{"compound": "Ru2TiGe", "space_group": "P4/mmm", "method": "DFT-r2SCAN", "remark": "metallic, and in good metals electrons carry most of the heat", "K/μ": 2.02, "speed of longitudinal sound waves [km s⁻¹]": 6.46, "speed of sound (transverse waves) [km s⁻¹]": 3.53, "average sound velocity [km s⁻¹]": 3.94, "Debye temperature [K]": 489, "κph,min [W/mK]": 1.3, "experimental value": "Ru2TiGe (Fm-3m): Debye temperature 487 K (polycrystal, calorimetric, low-temperature heat capacity)"}
{"compound": "C18H28N4O2S2Si", "space_group": "P-1", "method": "r2SCAN+rVV10", "K/μ": 2.01, "speed of longitudinal sound waves [km s⁻¹]": 3.74, "speed of sound (transverse waves) [km s⁻¹]": 2.04, "average sound velocity [km s⁻¹]": 2.28, "Debye temperature [K]": 323, "κph,min [W/mK]": 0.98}
{"compound": "Zr4Zn2C", "space_group": "Fd-3m", "method": "DFT-r2SCAN", "remark": "metallic, and in good metals electrons carry most of the heat", "K/μ": 2.24, "speed of longitudinal sound waves [km s⁻¹]": 5.52, "speed of sound (transverse waves) [km s⁻¹]": 2.92, "average sound velocity [km s⁻¹]": 3.26, "Debye temperature [K]": 373, "κph,min [W/mK]": 0.93}
{"compound": "PtAsP", "space_group": "P2_13", "method": "DFT-r2SCAN", "K/μ": 1.48, "speed of longitudinal sound waves [km s⁻¹]": 5.72, "speed of sound (transverse waves) [km s⁻¹]": 3.41, "average sound velocity [km s⁻¹]": 3.77, "Debye temperature [K]": 438, "κph,min [W/mK]": 1.1}
{"compound": "CrVO4-type vanadium(III) phosphate", "method": "r2SCAN+U", "K/μ": 1.73, "speed of longitudinal sound waves [km s⁻¹]": 7.50, "speed of sound (transverse waves) [km s⁻¹]": 4.29, "average sound velocity [km s⁻¹]": 4.76, "Debye temperature [K]": 642, "κph,min [W/mK]": 1.8}
{"compound": "TiTa5Nb4", "space_group": "P4/mmm", "method": "DFT-r2SCAN", "remark": "metallic, and in good metals electrons carry most of the heat", "K/μ": 3.70, "speed of longitudinal sound waves [km s⁻¹]": 4.44, "speed of sound (transverse waves) [km s⁻¹]": 1.98, "average sound velocity [km s⁻¹]": 2.24, "Debye temperature [K]": 254, "κph,min [W/mK]": 0.68}
{"compound": "La3Au2In3", "space_group": "P-62m", "method": "DFT-r2SCAN", "remark": "metallic, and in good metals electrons carry most of the heat", "K/μ": 2.89, "speed of longitudinal sound waves [km s⁻¹]": 3.30, "speed of sound (transverse waves) [km s⁻¹]": 1.60, "average sound velocity [km s⁻¹]": 1.80, "Debye temperature [K]": 177, "κph,min [W/mK]": 0.39}
{"compound": "Co2P5O16", "space_group": "P2/c", "method": "r2SCAN+U", "K/μ": 1.24, "speed of longitudinal sound waves [km s⁻¹]": 5.92, "speed of sound (transverse waves) [km s⁻¹]": 3.69, "average sound velocity [km s⁻¹]": 4.07, "Debye temperature [K]": 520, "κph,min [W/mK]": 1.4}
{"compound": "Zr6PtIn2", "space_group": "P-62m", "method": "DFT-r2SCAN", "remark": "metallic, and in good metals electrons carry most of the heat", "K/μ": 2.05, "speed of longitudinal sound waves [km s⁻¹]": 4.67, "speed of sound (transverse waves) [km s⁻¹]": 2.54, "average sound velocity [km s⁻¹]": 2.83, "Debye temperature [K]": 300, "κph,min [W/mK]": 0.68}
{"compound": "Ca5MgZn2", "space_group": "I4/mcm", "method": "DFT-r2SCAN", "remark": "metallic, and in good metals electrons carry most of the heat", "K/μ": 2.54, "speed of longitudinal sound waves [km s⁻¹]": 4.11, "speed of sound (transverse waves) [km s⁻¹]": 2.09, "average sound velocity [km s⁻¹]": 2.34, "Debye temperature [K]": 221, "κph,min [W/mK]": 0.46}
{"compound": "Hf3TiSn2C2", "space_group": "P3m1", "method": "DFT-r2SCAN", "remark": "metallic, and in good metals electrons carry most of the heat", "K/μ": 1.55, "speed of longitudinal sound waves [km s⁻¹]": 5.07, "speed of sound (transverse waves) [km s⁻¹]": 2.99, "average sound velocity [km s⁻¹]": 3.31, "Debye temperature [K]": 385, "κph,min [W/mK]": 0.94}
{"compound": "Hf3Ti3In2", "space_group": "Pmmm", "method": "DFT-r2SCAN", "remark": "metallic, and in good metals electrons carry most of the heat", "K/μ": 1.86, "speed of longitudinal sound waves [km s⁻¹]": 4.29, "speed of sound (transverse waves) [km s⁻¹]": 2.40, "average sound velocity [km s⁻¹]": 2.67, "Debye temperature [K]": 293, "κph,min [W/mK]": 0.69}
{"compound": "La3Ga4Al2", "space_group": "C2/m", "method": "DFT-r2SCAN", "remark": "metallic, and in good metals electrons carry most of the heat", "K/μ": 1.27, "speed of longitudinal sound waves [km s⁻¹]": 5.04, "speed of sound (transverse waves) [km s⁻¹]": 3.12, "average sound velocity [km s⁻¹]": 3.44, "Debye temperature [K]": 353, "κph,min [W/mK]": 0.75}
{"compound": "LaCoB5O10", "space_group": "P2_1/c", "method": "r2SCAN+U", "K/μ": 2.06, "speed of longitudinal sound waves [km s⁻¹]": 7.83, "speed of sound (transverse waves) [km s⁻¹]": 4.25, "average sound velocity [km s⁻¹]": 4.74, "Debye temperature [K]": 670, "κph,min [W/mK]": 2.0}
{"compound": "Ti6MnIn2", "space_group": "P-62m", "method": "DFT-r2SCAN", "remark": "metallic, and in good metals electrons carry most of the heat", "K/μ": 1.83, "speed of longitudinal sound waves [km s⁻¹]": 5.40, "speed of sound (transverse waves) [km s⁻¹]": 3.04, "average sound velocity [km s⁻¹]": 3.38, "Debye temperature [K]": 384, "κph,min [W/mK]": 0.93}
{"compound": "Y10Al3Sb3", "space_group": "P-62m", "method": "DFT-r2SCAN", "remark": "metallic, and in good metals electrons carry most of the heat", "K/μ": 1.40, "speed of longitudinal sound waves [km s⁻¹]": 4.98, "speed of sound (transverse waves) [km s⁻¹]": 3.01, "average sound velocity [km s⁻¹]": 3.33, "Debye temperature [K]": 328, "κph,min [W/mK]": 0.67}